* Sr2NI [R-3m]: PBE static dielectric constant 16.5
* α-Sn [Fd-3m]: PET-OMat-S (machine-learned potential) (remark: without LO-TO splitting) highest zone-center phonon 178 cm⁻¹; vs experiment: Sn (alpha (diamond cubic), Fd-3m): highest zone-centre phonon = 196.7 cm⁻¹ (film, 300 K, Raman mapping)